Computed values

[PBEsol] LiYSi2O6 (space group P4/mmm, tetragonal), under 4 GPa: lattice constant a = 3.503 Å, lattice constant c = 7.143 Å, density = 4.699 g/cm³, mean distance to the nearest neighbour = 1.890 Å, mean distance from the Li site to its 12 nearest neighbours = 2.533 Å
[PET-OMat-S (machine-learned potential)] ordered Sc0.4In0.4Ga0.2N (space group R3m, rhombohedral): formation energy = -0.66 eV per atom
[PBEsol] W7Nb (space group P-4m2, tetragonal), +0.8% [100] uniaxial strain: volume = 16.2 Å³ per atom
[HSE06@PBE] Na2H2OTe (space group Pm, monoclinic), -2% [010] uniaxial strain: computed smallest direct gap = 2.411 eV
[PBE] Bi4Sn (space group I4/mmm, tetragonal): density = 10.10 g/cm³, mean distance to the nearest neighbour = 3.363 Å, lattice constant a = 4.227 Å, lattice constant c = 17.57 Å, mean distance from the Sn site to its 8 nearest neighbours = 3.416 Å
[SevenNet-0 (machine-learned potential)] ordered Ba0.5Ca0.5TiO3 (space group Fm-3m, cubic), biaxially strained by -0.75% in the (111) plane: volume = 12.3 Å³ per atom
[PBE] Cu6TeSe5 (space group P3m1, trigonal), (0001) biaxial strain, ε_∥ = +2%, ε_⊥ = 0 (remark: doubtful: the k-mesh, or the interpolation on it, may be too coarse): density of states within about 0.4 eV of the Fermi level = 0.383 states/eV per atom
[PBE] PbTiN2 (space group R-3m, rhombohedral), under 8 GPa: volume = 12.6 Å³ per atom
[PBEsol] δ-WN (space group P-6m2), +1.6% biaxial strain in the (0001) plane, other dimensions held: density of states within about 0.2 eV of the Fermi level = 0.519 states/eV per atom, mean Fermi velocity = 6.966 10⁵ m/s, mean in-plane stress, positive in tension = 13.06 GPa
[SCAN] Ba2CaMoO6 (space group Fm-3m, cubic), biaxially strained by -3% in the (001) plane: mean electron effective mass = 0.89 electron masses
[PBE] zinc-blende GaAs (space group F-43m), +3% uniaxial strain along [110]: energy relative to the unstrained cell = 6.169 meV/atom, uniaxial stress, positive in tension = 2.796 GPa
[r2SCAN] CsCl-type RbBr, uniaxial strain ∥ [110]: +2.25%, transverse dimensions constant (remark: without LO-TO splitting): highest zone-center phonon frequency = 80 cm⁻¹ [experimental value: RbBr (Fm-3m): highest zone-centre phonon = 88 cm⁻¹ (film, far-infrared transmission)]